{"formula": "kotulskite (PdTe)", "case": "[1-100]–[0001] shear strain: +2.25%", "xc": "optB88-vdW", "lowest zone-center optical phonon frequency (negative if imaginary) [cm^-1]": 69.35}
{"formula": "AuNCO", "sg": "Pm", "case": "at the lattice parameters of AgNCO", "xc": "evGW0@r2SCAN", "calculated band-gap energy [eV]": 1.04}
{"formula": "WCl3Br", "sg": "C2/m", "case": "at 0.5 GPa", "xc": "rev-vdW-DF2", "remark": "doubtful: the gap is so narrow that the bands may be crossed or inverted", "calculated direct band gap [eV]": 0.229}
{"formula": "Zr2WSi2", "sg": "P4/mbm", "case": "+2.4% biaxial strain in the (001) plane", "xc": "MACE-MPA-0 (machine-learned potential)", "energy relative to the unstrained structure [meV/atom]": 17.86, "average in-plane stress (σ_xx + σ_yy)/2 (tensile > 0) [GPa]": 6.878}
{"formula": "MgMn3Hg2Te6", "sg": "C2", "case": "on the lattice of MgCd3Hg2Te6", "xc": "HSE06", "magnetization M [μ_B/atom]": 1.25}
{"formula": "Rb3SiH7", "sg": "P4/mbm", "xc": "HSE06@PBE", "calculated band-gap energy [eV]": 3.82}
{"formula": "Ba2C3", "sg": "Pnnm", "xc": "MACE-MPA-0 (machine-learned potential)", "remark": "doubtful", "lowest zone-center optical phonon frequency (negative if imaginary) [cm^-1]": 58.45}
{"formula": "Mg2SiTe4", "sg": "I-42m", "xc": "PBEsol", "lowest zone-center optical phonon frequency (negative if imaginary) [cm^-1]": 42.69, "mean clamped-ion dielectric constant": 6.781, "directionally averaged long-wavelength refractive index": 2.604}
{"formula": "GaV2C", "sg": "R-3m", "xc": "PBEsol+SOC", "near-Fermi-level density of states (DOS, window half-width ≈ 0.2 eV) [states/eV per atom]": 0.615, "mean Fermi velocity ⟨v_F⟩ [10⁵ m/s]": 3.166}
{"formula": "Nb2YKO6", "sg": "I-42m", "xc": "LAK", "near-Fermi-level density of states (DOS, window half-width ≈ 0.2 eV) [states/eV per atom]": 0.411}
{"formula": "Ni2HfSb", "sg": "Fm-3m", "xc": "vdW-DF-C09", "calculated band-gap energy [eV]": 0.00}
{"formula": "BiGaC", "sg": "R-3m", "xc": "rev-vdW-DF2", "formation energy per atom [eV atom⁻¹]": 0.71}
{"formula": "ZnRh2Fe", "sg": "P4/mmm", "xc": "PET-OMat-S (machine-learned potential)", "lowest zone-center optical phonon frequency (negative if imaginary) [cm^-1]": 133.4}
{"formula": "Ba3SrNi4O8", "sg": "Imm2", "case": "-0.5% uniaxial strain along [001]", "xc": "PBEsol", "volume per atom [Å³ per atom]": 15.0}
{"formula": "tetragonal CsO2", "sg": "I4/mmm", "case": "+2.4% biaxial strain parallel to (001), zero out-of-plane strain", "xc": "optB88-vdW", "remark": "doubtful: the average over energy may be far from the value at the Fermi level itself, and can even change the other way", "near-Fermi-level density of states (DOS, window half-width ≈ 0.2 eV) [states/eV per atom]": 2.338}
{"formula": "CO2", "sg": "P4_2/mnm", "case": "at 4 GPa", "xc": "rVV10", "remark": "without LO-TO splitting", "highest phonon wavenumber at q = 0 (without LO–TO splitting) [cm^-1]": 2284, "experimental value": "CO2 (alpha-CO2 (cubic), Pa-3): highest zone-centre phonon 2344 cm⁻¹ (film, 65 K, infrared transmission spectroscopy)"}
{"formula": "Sc2Te", "sg": "P63mc", "xc": "SCAN", "remark": "doubtful: it includes the strain energy of another functional's geometry", "formation energy per atom [eV atom⁻¹]": -0.65}
{"formula": "HgCN2", "sg": "P2_1/c", "xc": "rev-vdW-DF2", "volume per atom [Å³ per atom]": 15.5, "experimental value": "volume 15.25 Å³/atom (diffraction)"}
{"formula": "Ag2ZnSiS2Se2", "sg": "C2", "xc": "r2SCAN", "⟨d⟩ from the Zn site to its 4 NNs [angstrom]": 2.424}
{"formula": "Zr3TiC2Sn2", "sg": "P3m1", "case": "+2.4% strain applied along the [11-20] axis", "xc": "r2SCAN", "volume per atom [Å³ per atom]": 17.5}
{"formula": "Pt2Co4Fe2Mn", "sg": "P3m1", "case": "+1% equibiaxial strain in (0001)", "xc": "MACE-MPA-0 (machine-learned potential)", "volume per atom [Å³ per atom]": 12.9}
{"formula": "PtNa2S2", "sg": "Immm", "xc": "DD-r2SCANH", "calculated band-gap energy [eV]": 2.03}
{"formula": "Ba2LaTaO6", "sg": "R-3", "case": "-1.5% biaxial strain in the (11-20) plane", "xc": "r2SCANh", "remark": "doubtful: the cells may differ in a second way, such as a distortion that only some of them made, so their differences needn't come from the stated change", "calculated direct band gap [eV]": 5.081}
{"formula": "Nb2Ag", "sg": "P4/nmm", "xc": "SevenNet-l3i5 (machine-learned potential)", "volume per atom [Å³ per atom]": 18.3}
{"formula": "Mn6C2O", "sg": "P4_2/mnm", "xc": "HSE06", "remark": "doubtful: it includes the strain energy of another functional's geometry", "formation energy per atom [eV atom⁻¹]": 0.04}
{"formula": "AgSr2LiP2", "sg": "Amm2", "xc": "evGW0@r2SCAN", "calculated band-gap energy [eV]": 1.07}
{"formula": "Hg2Cs2Br2I3Cl", "sg": "Pm", "case": "-0.8% strain applied along the [001] axis", "xc": "HSE06", "remark": "doubtful: it relaxed to a cell whose proportions differ from the given one's by over 8%", "calculated direct band gap [eV]": 3.437, "energy relative to the unstrained structure [meV/atom]": 0.054, "uniaxial stress (+ tensile, − compressive) [GPa]": -0.028}
{"formula": "RhKCsF6", "sg": "P3m1", "case": "[0001]–[1-100] shear strain: +1.5%", "xc": "PBEsol", "near-Fermi-level density of states (DOS, window half-width ≈ 0.2 eV) [states/eV per atom]": 0.862, "spin polarization near the Fermi level [%]": -98.76, "largest on-site spin moment [Bohr magnetons]": 0.532, "energy relative to the unstrained structure [meV/atom]": 0.098, "shear stress [GPa]": 0.115}
{"formula": "CaO2", "sg": "C2/c", "xc": "r2SCAN", "remark": "doubtful", "CBM effective mass [mₑ]": 0.94}
{"formula": "PbSiGe2", "sg": "Pmm2", "case": "+1.5% equibiaxial strain in (001)", "xc": "PBEsol", "near-Fermi-level density of states (DOS, window half-width ≈ 0.2 eV) [states/eV per atom]": 0.130, "energy relative to the unstrained structure [meV/atom]": 3.235, "average in-plane stress (σ_xx + σ_yy)/2 (tensile > 0) [GPa]": 1.270}
{"formula": "vacancy-ordered double perovskite Cs2TeBr6", "xc": "r2SCAN", "volume per atom [Å³ per atom]": 37.6, "experimental value": "volume 35.71 Å³/atom (diffraction)"}
{"formula": "CdPb4Te5", "sg": "I4/mmm", "case": "-1% equibiaxial strain in (001)", "xc": "HSE06", "perpendicular strain ε_⊥ along the (001) normal [%]": 0.184}